Calculated properties

ScInN₂ (R-3m), neutral N vacancy defect (next to 6 In), 32-site supercell, all Δμ = 0 relative to the elemental phases by DFT (r2SCAN) (remark: doubtful) -> formation energy E_f 2.15 eV
InGaAlAs₃ (Cm) by DFT-PBEsol -> a-axis lattice constant 13.62 Å, lattice parameter b 4.110 Å, unit-cell parameter c 5.813 Å, density 4.920 g/cm³, mean nearest-neighbour (NN) spacing 2.484 Å, interaxial angle β in the conventional cell 115.2 deg
RbCd4As3 (R-3m) by DFT-PBEsol -> a-axis lattice constant 4.469 Å, unit-cell parameter c 36.69 Å [expt.: a = 4.475, c = 36.946 Å (200 K, diffraction)]
ZrTiSeS₅ (Pm) by DFT (LDA) -> hole conductivity effective mass (directional harmonic mean) 0.606 m_e
TiTaGe2Si2 (C2) by DFT (r2SCAN) -> mean atomic volume 15.1 Å^3/atom
GeBiSbTe₄ (R3m) by r²SCAN+rVV10 -> a-axis lattice constant 4.297 Å, unit-cell parameter c 41.84 Å
Co₂CSe (Pmn2₁), (100)-oriented surface, 5.6 Å thick layer by DFT-PBE -> D(E) averaged from about 0.2 eV below to about 0.2 eV above EF 0.972 states/eV per atom
Ge₂SSe (P2₁/m) by rev-vdW-DF2 -> average layer-to-layer distance 5.394 Å
hafnon (HfSiO₄), (110)-oriented surface, 4.7 Å thick layer by GLLB-SC -> computed energy band gap 7.77 eV [expt.: bulk HfSiO4 (amorphous): band gap = 6.0 eV]
A15 Nb3Sn (Pm-3n), Sb substituting for Sn, 12.5% Sb by DFT-PBE -> a-axis lattice constant 5.312 Å, average distance from the impurity site to the 12 nearest atoms 2.958 Å, ΔV/V (per-atom volumes) -0.210 %
GeSb2Se4 (R3m), sheet, 1 layer by rSCAN (remark: doubtful) -> conduction band minimum below the vacuum level 4.75 eV
Sb2STe2 (R3m), Br substituting for S, 1 in 7 by PBE+D3(BJ) (remark: doubtful) -> ΔE_sub -0.18 eV
brookite TiO₂, (010)-oriented surface, 9.3 Å thick layer by DFT-PBEsol -> conduction band minimum below the vacuum level 5.15 eV [expt.: TiO2 (rutile, P42/mnm): electron affinity = 4 eV]
Pd₂GeSi (Pmn2₁), (100)-oriented surface, 5.2 Å thick layer by DFT-PBE -> γ_surf 1.09 J/m^2
YRe₂GeC (Cmcm) by DFT (r2SCAN) -> density 11.29 g/cm³, mean nearest-neighbour (NN) spacing 2.213 Å, a-axis lattice constant 3.982 Å, lattice parameter b 10.86 Å, unit-cell parameter c 7.430 Å, average distance d_avg from Ge to the 6 nearest atoms 2.524 Å
CsRbSe (P4/nmm), (100) surface, 11.5 Å film by DFT-PBEsol -> conduction band minimum below the vacuum level 1.61 eV